r²SCAN gives Ru3RhSb9Te3 in R3, rhombohedral a K0 of 98 GPa.

r²SCAN predicts that Mg3AuGa3 in C2/m, monoclinic has a crystal density of 6.01 g/cm³, an energy relative to competing phases of 19 meV atom⁻¹, a crystal binding energy relative to isolated atoms of 2.72 eV per atom and an electronic DOS g(EF) of 0.27 per eV per atom.

HSE06 gives ScAsSe2S in P63/m, hexagonal a calculated smallest direct band-gap energy Eg,dir of 1.79 eV.

r²SCAN predicts that Cu2MgSiSe2S2 in C2, monoclinic has an average volume per atom of 20.2 Å^3/atom.

r²SCAN predicts that chalcopyrite zinc germanium arsenide has an average volume per atom of 22.6 Å^3/atom. In experiments on it, the volume is 22.40 Å³/atom (diffraction).

r²SCAN predicts that lanthanum beryllate(11-2) in C2/c, monoclinic (remark: may be polar) has an E_surf of 1.23 J/m2.

r²SCAN predicts that KNaNbOF5(110) in Pna21, orthorhombic has an ionization potential of 7.23 eV.

r²SCAN+rVV10 predicts that Ag2Mg2CdSe4(10-17) in R-3m, rhombohedral has an E_surf of 0.51 J/m2.

r²SCAN gives nickel monosulfide in Pm-3m, cubic a K0 of 103 GPa. Experimentally, NiS (phase not stated) has a bulk modulus of 156 GPa.

r²SCAN+rVV10 predicts that LiTe2 in Pa-3, cubic (spin-unpolarized) has a formation enthalpy of -0.41 eV per atom.

HSE06+D3 gives InSiTe3 in R-3 a formation enthalpy of -0.28 eV per atom.

r²SCAN+U predicts that anatase TiO2 in I41/amd has a calculated electronic band gap of 2.71 eV. As measured, TiO2 (I41/amd) has a band gap of 3.2 eV (anatase, bulk value).